First-principles data

ZrPt6Ag (Cmmm), P4/mmm order; EAM (force field); volume per atom 16.1 A^3/atom
orthorhombic La2RhCuGe4 (Amm2); GGA-PBEsol; volume per atom 19.9 A^3/atom
tetragonal K2Ca2SbBi (P4mm); r²SCAN; volume per atom 40.0 A^3/atom
cubic TaWNiAl (F-43m); r²SCAN+rVV10; volume per atom 14.8 A^3/atom
rock-salt YSe (Fm-3m), at 1.5 GPa; LDA; volume per atom 22.0 A^3/atom [lab value: YSe (Fm-3m) at ambient pressure: volume 23.76 Å³/atom (diffraction)]
monoclinic Ru2NiCu5 (C2/m), at 20 GPa; r²SCAN; volume per atom 11.2 A^3/atom
Ba3FeTa2O9 (P-3m1); r²SCAN+rVV10; volume per atom 13.6 A^3/atom
Cu2ScIn5P4S4 (I-42m); r²SCAN; volume per atom 23.5 A^3/atom
tetragonal Nb7Pt (I4/mmm); PET-OMat-S (machine-learned potential); volume per atom 17.9 A^3/atom
orthorhombic NiFe3O6 (Cmmm); r²SCAN (remark: not the ground state; doubtful); volume per atom 9.4 A^3/atom
SrRuAl2 (Cmcm); MACE-MPA-0 (machine-learned potential); volume per atom 22.4 A^3/atom
orthorhombic Zr2TiCrN4 (Imma); SevenNet-l3i5 (machine-learned potential); volume per atom 10.8 A^3/atom
tetragonal In5N3As2 (I4/mmm), at 3 GPa; GGA-PBEsol; volume per atom 16.9 A^3/atom
monoclinic SiSeS (Pm); HSE06+D3; volume per atom 28.2 A^3/atom
rhombohedral Na2ScInCl6 (R3), 100% unlike-species pairs, R3 ordering; SevenNet-0 (machine-learned potential); volume per atom 28.1 A^3/atom
Ni2Fe (P2/m); GGA-PBEsol; volume per atom 10.7 A^3/atom